At the DFT (r2SCAN) level, Mo3CsTe3 in P63/m shows a calculated band gap of 0.00 eV.

At the DFT (PBEsol) level, Hg2Zn3SeTe4 in R3m shows a Voigt–Reuss–Hill shear modulus of 19.10 GPa, an isotropic Young's modulus in the Voigt–Reuss–Hill (VRH) scheme of 50.62 GPa, a stiffness matrix element C11 of 76.91 GPa, a stiffness matrix element C12 of 34.64 GPa, a stiffness matrix element C13 of 31.08 GPa and a stiffness matrix element C33 of 86.63 GPa.

At the r2SCAN+D3(BJ) level, a freestanding sheet of SnGaBiTe in R3m (1 layer) (remark: doubtful) shows an ionization energy of 4.21 eV.

At the DFT (r2SCAN) level, the (110) surface plane of W2VSi6 in I4/mmm (9.0 Å film) shows a vacuum work function of 4.26 eV.

At the rVV10 level, TlWOBr4 in C2/m shows a DOS near E_F (about ±0.4 eV) of 0.591 states/eV per atom.

According to SCAN+rVV10, Ga replacing Tl in TlAuS2 in P4/mbm (1 in 8) has a calculated E_LUMO − E_HOMO of 0.164 eV.

According to DFT-LDA, ordered AlSiTe0.75Se0.25 in Pm (remark: doubtful: it includes the strain energy of another functional's geometry) has an E_f of -0.27 eV/atom.

According to DFT (r2SCAN), Pt8Hf in I4/mmm has a lattice parameter a of 8.431 Å and a lattice parameter c of 3.962 Å. In the lab, it shows a = 8.4, c = 3.955 Å (polycrystal, X-ray diffraction at room temperature).